CaH4MgO4, sheet, on the lattice of CaH4CdO4
functional: HSE03
calculated minimum direct band gap: 4.619 eV

CaZnF4 [P4/mmm]
functional: PBE
lowest q = 0 optical phonon frequency ν_opt (minus sign if imaginary): -53.18 cm⁻¹
average high-frequency dielectric constant: 2.532
mean long-wavelength refractive index: 1.591
double refraction (ne − no): -0.006
lab value: CaZnF4 (I41/a): refractive index = 1.455 (at 589 nm, least principal value)

ScTaInC [P-3m1], ordered P3m1 structure with 0% unlike-atom pairs
functional: SCAN
density of states within about 0.4 eV of the Fermi energy: 0.387 states/eV per atom

Ca2SbTaO6 [I4/m], external pressure of 2 GPa
functional: PBE
V/N: 13.8 Å3/atom

Ta2WCN2 [Amm2], -3% strain applied along the [010] axis
functional: PET-OMAD-S (machine-learned potential)
V/N: 11.1 Å3/atom

ZrMoS4 [P-6m2]
functional: GFN1-xTB (tight binding)
remark: doubtful: it relaxed to a cell whose proportions differ from the given one's by over 8%
V/N: 19.5 Å3/atom

zirconium(IV) sulfide, 2D sheet, strained +2% along both in-plane axes
functional: r2SCAN
energy relative to the unstrained structure: 8.715 meV atom⁻¹
average in-plane stress (tensile positive): 1.806 N/m

zinc-blende boron monophosphide, +0.75% (001) biaxial strain
functional: PET-OMat-S (machine-learned potential)
V/N: 11.9 Å3/atom
lab value: unstrained BP (F-43m): volume = 11.68 Å³/atom (diffraction)

Rb2AgPO4 [P21/m]
functional: PBEsol
V/N: 16.3 Å3/atom

NbCu [P-6m2]
functional: LDA
lowest q = 0 optical phonon frequency ν_opt (minus sign if imaginary): 123.7 cm⁻¹

LiVNbO4 [P4322]
functional: PBE+U
maximum atom-resolved spin moment: 2.620 Bohr magnetons

ZnSnS2 [P4mm]
functional: rev-vdW-DF2
remark: doubtful
density of states within about 0.2 eV of the Fermi energy: 0.179 states/eV per atom

21R-carborundum
functional: PBE
elastic-constant Debye temperature TD: 1144 K
lab value: SiC (phase not stated): Debye temperature = 1200 K (298 K)

GaB3N2As2 [Pmm2], external pressure of 6 GPa
functional: PBE0@PBE
calculated band gap: 1.59 eV

berlinite aluminum orthophosphate, [1-100], [11-20] shear strain component = +3.6%
functional: HSE06@PBE
calculated minimum direct band gap: 7.534 eV

Li2In2SiGe3O12 [P1]
functional: RPBE
harmonic mean of the directional hole effective masses: 2.836 m_e